In the lab, unstrained Ba4Ta2O9 (P63/m) shows a = 6.189, c = 16.128 Å (diffraction). We ran HSE on Ba4Ta2O9 (P63/m) (-2.4% uniaxial strain along [1-100]) and found that its a-axis length is 5.996 Å, its c-axis lattice parameter is 16.63 Å, its calculated density is 6.658 g/cc, its mean nearest-neighbour distance is 2.139 Å, its distance from tantalum to the closest atom in its first coordination shell is 1.885 Å and its longest Ta bond length in the first coordination shell is 1.890 Å.

We ran HSE on Cd2 Mg1 S6 Zn3 (P3m1) (-1% biaxial strain in the (11-20) plane) and found that its a-axis length is 3.943 Å, its c-axis lattice parameter is 19.38 Å, its calculated density is 4.023 g/cc, its mean nearest-neighbour distance is 2.392 Å, its distance from sulfur to the closest atom in its first coordination shell is 2.329 Å and its longest S bond length in the first coordination shell is 2.522 Å.

We ran HSE on Mg2 O8 Sb2 Sr1 (R-3) (+2.25% biaxial strain in the (0001) plane) and found that its a-axis length is 5.293 Å, its c-axis lattice parameter is 22.23 Å, its calculated density is 4.690 g/cc, its mean nearest-neighbour distance is 2.002 Å, its distance from oxygen to the closest atom in its first coordination shell is 1.848 Å and its longest O bond length in the first coordination shell is 2.104 Å.

We ran GGA-PBEsol on Co4 Cu1 Ru2 (R3m) and found that its a-axis length is 2.552 Å, its c-axis lattice parameter is 42.98 Å, its calculated density is 10.31 g/cc and its mean nearest-neighbour distance is 2.469 Å.

When Cu5 Pd2 (C2/c) is calculated with r²SCAN, the a-axis length is 11.66 Å, the b-axis lattice constant is 4.450 Å, the c-axis lattice parameter is 6.799 Å, the calculated density is 10.00 g/cc, the mean nearest-neighbour distance is 2.540 Å and the interaxial angle β in the conventional cell is 92.99 deg.

We ran r²SCAN on Ge2 Pb1 Si5 (Pmm2) (+1.2% uniaxial strain along [001]) and found that its a-axis length is 3.986 Å, its b-axis lattice constant is 3.986 Å, its c-axis lattice parameter is 11.53 Å, its calculated density is 4.467 g/cc, its mean nearest-neighbour distance is 2.432 Å and its longest Pb bond length in the first coordination shell is 2.614 Å.

We ran r²SCAN on Ag3 Cu1 Sr4 Zn2 (Cm) (+1% biaxial strain in the (001) plane) and found that its a-axis length is 7.719 Å, its b-axis lattice constant is 9.751 Å, its c-axis lattice parameter is 7.594 Å, its calculated density is 5.326 g/cc, its mean nearest-neighbour distance is 2.849 Å and its distance from strontium to the closest atom in its first coordination shell is 3.252 Å.

When F3 O3 Tl3 W1 (R3) (at 2 GPa) is calculated with HSE, the a-axis length is 6.484 Å, the c-axis lattice parameter is 15.01 Å, the calculated density is 8.223 g/cc, the mean nearest-neighbour distance is 2.161 Å, the distance from thallium to the closest atom in its first coordination shell is 2.705 Å and the longest Tl bond length in the first coordination shell is 3.057 Å.

When MgHfPtZn (P42/mmc) (+3.6% biaxial strain in the (001) plane) is calculated with r²SCAN, the a-axis length is 4.717 Å, the c-axis lattice parameter is 6.236 Å, the calculated density is 11.09 g/cc, the mean nearest-neighbour distance is 2.827 Å, the distance from zinc to the closest atom in its first coordination shell is 2.827 Å and the longest Zn bond length in the first coordination shell is 2.827 Å.

We ran r2SCAN+D3(BJ) on Hf3S5Te (P3m1) (+2.4% biaxial strain in the (0001) plane) and found that its a-axis length is 3.755 Å, its c-axis lattice parameter is 17.93 Å, its calculated density is 6.243 g/cc, its mean nearest-neighbour distance is 2.591 Å, its distance from sulfur to the closest atom in its first coordination shell is 2.525 Å and its longest S bond length in the first coordination shell is 2.568 Å.

When Cd1 Pb1 S2 (P3m1) is calculated with r²SCAN, the a-axis length is 4.197 Å, the c-axis lattice parameter is 7.854 Å, the calculated density is 5.319 g/cc, the mean nearest-neighbour distance is 2.617 Å, the distance from sulfur to the closest atom in its first coordination shell is 2.540 Å and the longest S bond length in the first coordination shell is 2.768 Å.

When Ca1 La1 Te4 Y2 (P2/m) (+0.8% uniaxial strain along [001]) is calculated with r²SCAN, the a-axis length is 7.686 Å, the b-axis lattice constant is 4.418 Å, the c-axis lattice parameter is 7.790 Å, the calculated density is 5.763 g/cc, the mean nearest-neighbour distance is 3.115 Å and the distance from yttrium to the closest atom in its first coordination shell is 3.078 Å.

Measurements on PuTe (NaCl type, Fm-3m) find a density of 10.33 g/cm³ (from X-ray cell). When CsCl-type PuTe is calculated with GGA-PBEsol, the a-axis length is 3.715 Å, the calculated density is 12.04 g/cc and the mean nearest-neighbour distance is 3.218 Å.

We ran r²SCAN on C3 Ge3 Si4 Sn2 (Pmm2) and found that its a-axis length is 3.651 Å, its b-axis lattice constant is 11.07 Å, its c-axis lattice parameter is 5.117 Å, its calculated density is 4.847 g/cc, its mean nearest-neighbour distance is 2.117 Å and its distance from tin to the closest atom in its first coordination shell is 2.239 Å.

When Ga1 O5 Sr1 Ta1 (C2/c) (+1.5% uniaxial strain along [010]) is calculated with HSE, the a-axis length is 6.927 Å, the b-axis lattice constant is 9.382 Å, the c-axis lattice parameter is 7.476 Å, the calculated density is 6.282 g/cc, the mean nearest-neighbour distance is 1.957 Å and the distance from gallium to the closest atom in its first coordination shell is 1.846 Å.

We ran r²SCAN on Ag2 F6 Tc1 (P-3m1) and found that its a-axis length is 5.617 Å, its c-axis lattice parameter is 4.211 Å, its calculated density is 6.173 g/cc and its mean nearest-neighbour distance is 2.078 Å.

When Al7 Co2 Ni1 Ru4 (C2/m) is calculated with GGA-PBEsol, the a-axis length is 12.40 Å, the b-axis lattice constant is 4.127 Å, the c-axis lattice parameter is 8.752 Å, the calculated density is 7.332 g/cc, the mean nearest-neighbour distance is 2.496 Å and the interaxial angle β in the conventional cell is 128.9 deg.

When Al2 Ba1 O6 Sn1 (P4/mmm) (at 8 GPa) is calculated with r²SCAN, the a-axis length is 3.750 Å, the c-axis lattice parameter is 7.287 Å, the calculated density is 6.578 g/cc, the mean nearest-neighbour distance is 1.981 Å, the distance from oxygen to the closest atom in its first coordination shell is 1.765 Å and the longest O bond length in the first coordination shell is 1.884 Å.

When Al3 B3 N5 P1 (Cm) is calculated with r2SCAN+D3(BJ), the a-axis length is 14.13 Å, the b-axis lattice constant is 2.884 Å, the c-axis lattice parameter is 8.289 Å, the calculated density is 2.442 g/cc, the mean nearest-neighbour distance is 1.601 Å and the interaxial angle β in the conventional cell is 120.4 deg.

When Al1 Ca6 Fe1 O2 (Fm-3m) is calculated with r²SCAN, the a-axis length is 9.642 Å, the calculated density is 2.633 g/cc and the mean nearest-neighbour distance is 2.610 Å.

When Al2 In4 Sr3 (C2/m) is calculated with GGA-PBEsol, the a-axis length is 11.68 Å, the b-axis lattice constant is 4.864 Å, the c-axis lattice parameter is 9.355 Å, the calculated density is 5.112 g/cc, the mean nearest-neighbour distance is 2.970 Å and the interaxial angle β in the conventional cell is 108.4 deg.

When Sc2Rh6B (Fm-3m) is calculated with r²SCAN, the a-axis length is 7.977 Å, the calculated density is 9.398 g/cc and the mean nearest-neighbour distance is 2.230 Å.

We ran r2SCAN+D3(BJ) on Mo1 Nb1 S6 W1 (P3m1) and found that its a-axis length is 3.224 Å, its c-axis lattice parameter is 18.24 Å, its calculated density is 5.714 g/cc, its mean nearest-neighbour distance is 2.425 Å, its distance from sulfur to the closest atom in its first coordination shell is 2.412 Å and its longest S bond length in the first coordination shell is 2.447 Å.

We ran HSE on Ba2 Mn1 O3 (P-3m1) (remark: doubtful: two programs disagree under PBEsol) and found that its a-axis length is 3.646 Å.